When ordered Ge1.5Si1.5N4 (space group C2) is calculated with HSE06@PBE, the computed bandgap is 4.08 eV.
When an isolated sheet of ZrSnS4 (in-plane εxx = εyy = -1%) is calculated with HSE06@PBE, the computed bandgap is 1.08 eV.
When an isolated sheet of Sn3SSe5 (in-plane εxx = εyy = +2%) is calculated with HSE03, the computed bandgap is 1.40 eV.
When CSi7 (space group P-4m2) is calculated with HSE06, the computed bandgap is 0.44 eV.
When ordered In0.6Al0.4P (space group I-4m2) is calculated with PBEsol, the computed bandgap is 1.21 eV. Measurements on In0.6Al0.4P (alloy, P63mc) find a band gap of 2.23 eV (nanostructure, 300 K, photoluminescence).
When GeIn3SbSe7 (space group P3m1) (on the lattice of GeBi3SbSe7) is calculated with PBE, the computed bandgap is 0.33 eV.
When Hf2V (space group P-3m1) (-1% biaxial strain parallel to (0001)) is calculated with PBE, the computed bandgap is 0.00 eV.
We ran r²SCAN on InGaAlN3 (space group P3m1) (+1.5% biaxial strain parallel to (0001)) and found that its computed bandgap is 0.96 eV.
We ran PW91 on ordered InGa0.5Al0.5S3 (space group P-6m2) and found that its computed bandgap is 0.38 eV.
We ran GLLB-SC on MgCd2SSe2 (space group Imm2) and found that its computed bandgap is 2.48 eV.
When ordered AlP0.5As0.5 (space group R3m) (+1.2% biaxial strain parallel to (0001)) is calculated with PBE, the computed bandgap is 1.49 eV.
We ran HSE06@PBE on HfGeSiO6 (space group P2) and found that its computed bandgap is 6.29 eV.